formula; symmetry; system; method; result; lab value
trigonal At2Ca; P-3m1; -; DD-RSH-CAM; theoretical E_gap 4.72 eV; -
W2Si3Ge; Amm2; +2.4% uniaxial strain along [100]; LAK; density of states N(E) averaged over approximately EF ± 0.2 eV 0.074 states/eV per atom; -
tetragonal SiTaTi; I4/mmm; -; PET-OMAD-S (machine-learned potential); average volume per atom 16.3 Å3/atom; -
La2ZrScGa4; P4/mmm; -; DFT (r2SCAN); formation energy from the elements -0.60 eV/atom; -
rhombohedral C3H12GaN; R3m; under 8 GPa; PBEsol+D3(BJ); average volume per atom 6.6 Å3/atom; C3H12GaN (R3m) at ambient pressure: volume 9.78 Å³/atom (150 K, diffraction)
orthorhombic B4N3Sb; Amm2; with the lattice vectors of B4N3As; hybrid DFT (HSE06); theoretical E_gap 0.00 eV; -
tetragonal Al2Fe2Ir2TiZr; P-4m2; -; PET-OMat-S (machine-learned potential); average volume per atom 14.2 Å3/atom; -
tetragonal AlInPt6; P4/mmm; P4/mmm-ordered, unlike-pair fraction 33%; PET-MAD-S 1.6 (machine-learned potential); average volume per atom 15.5 Å3/atom; -
hexagonal Cl2Sr; P63/mmc; -; rev-vdW-DF2; average volume per atom 24.4 Å3/atom; Cl2Sr (Fm-3m): volume 28.23 Å³/atom (diffraction)
tetragonal AuK3Na2O2Te; P-4m2; -; DFT (r2SCAN); effective mass of electrons 1.03 m_0; -
orthorhombic Ag3BGa2O12Zn6; I222; +2.25% equibiaxial strain in (010); SOGGA11; theoretical E_gap 0.20 eV; -
rhombohedral Co2CrGaO6; R3; -; MACE-MPA-0 (machine-learned potential); average volume per atom 9.7 Å3/atom; -
Ti2FeIr2CuGa2; P-4m2; -1.5% biaxial strain in the (001) plane; vdW-DF-cx; net magnetization 0.04 μB per atom; -
orthorhombic AuEu; Cmcm; +0.8% equibiaxial strain in (001); DFT (r2SCAN); "density of states N(E) averaged over approximately EF ± 0.2 eV 1.181 states/eV per atom; average Fermi velocity 2.631 10⁵ m/s; spin polarization ratio near the Fermi energy 57.09 %; largest local spin magnetic moment μ_spin 6.562 μB; strain energy 0.435 meV/atom; mean in-plane stress σ∥ (positive = tensile) 0.474 GPa"; -
orthorhombic O2Se; P212121; -; r2SCAN+D3(BJ); average volume per atom 14.3 Å3/atom; O2Se (P42/mbc): volume 14.58 Å³/atom (139 K, diffraction)
cubic AuW3; Pm-3n; -; HSE03; density of states N(E) averaged over approximately EF ± 0.2 eV 0.525 states/eV per atom; -
monoclinic Al2In3N5; C2/m; -; evGW@r2SCAN; theoretical E_gap 2.42 eV; Al0.40In0.60N (alloy, P63mc): optical gap 2.3 eV (film, 298 K, apparent gap, high residual carrier concentration, optical transmittance)
tetragonal BNi2Ru4Ti2; I4/mmm; -; DFT (r2SCAN); formation energy from the elements -0.44 eV/atom; -
orthorhombic C4H12Si; Pnma; under 6 GPa; HSE06+D3; theoretical direct band gap 8.008 eV; -
Pd4Ni5; I4/m; -; DFT (PBEsol); "density of states N(E) averaged over approximately EF ± 0.2 eV 1.464 states/eV per atom; spin polarization ratio near the Fermi energy -74.77 %; largest local spin magnetic moment μ_spin 0.790 μB"; -
tetragonal FeGa2Ir3; P4/mmm; -1% equibiaxial strain in (110); DFT (r2SCAN); "density of states N(E) averaged over approximately EF ± 0.2 eV 0.272 states/eV per atom; spin polarization ratio near the Fermi energy -38.27 %; largest local spin magnetic moment μ_spin 3.333 μB"; -
rhombohedral HfNbSe6Zr; R3; -; r2SCAN+D3(BJ); "optical reflectivity at a wavelength of 589 nm 35.76 %; refractive index n (λ = 589 nm) 2.374; optical extinction coefficient at a wavelength of 589 nm 1.843; refractive index n (λ = 193 nm) 1.851; optical extinction coefficient at a wavelength of 193 nm 2.111"; -
triclinic As2GeMg2P2Si; P1; P1-ordered, unlike-pair fraction 58%; DFT (PBEsol); formation energy from the elements -0.31 eV/atom; -
Mg2Mn2S3Te; Cm; spins parallel; MS1; largest local spin magnetic moment μ_spin 4.471 μB; -
trigonal Ba2NiSi2Zn3; P3m1; -; optB86b-vdW; density of states N(E) averaged over approximately EF ± 0.2 eV 0.457 states/eV per atom; -
tetragonal Co3CrV4; P4/mmm; -; DFT (PBEsol); average volume per atom 11.7 Å3/atom; -
Mg3La3Pt2Pd; P-62m; +1% biaxial strain in the (0001) plane; DFT (r2SCAN); "density of states N(E) averaged over approximately EF ± 0.2 eV 0.724 states/eV per atom; strain energy 1.179 meV/atom; mean in-plane stress σ∥ (positive = tensile) 0.721 GPa"; -
triclinic C4H12F4O2Se2Sn2; P-1; uniaxially strained by +2.4% along [100]; rVV10; "direction-averaged hole mass mh (harmonic mean) 2.467 m_0; strain energy 0.243 meV/atom; uniaxial normal stress (compression negative) 0.268 GPa"; -
monoclinic CrPt3S8; C2/m; -; HSE12s; largest local spin magnetic moment μ_spin 3.046 μB; -
cubic Cs2F6Hf; Fm-3m; -; SevenNet-0 (machine-learned potential); formation energy from the elements -3.44 eV/atom; -
triclinic MgNa2S3SeZr; P1; -; hybrid DFT (HSE06); formation energy from the elements -1.55 eV/atom; -
tetragonal CdFe6Ga; P4/mmm; -; DFT (PBEsol); net magnetization 1.79 μB per atom; -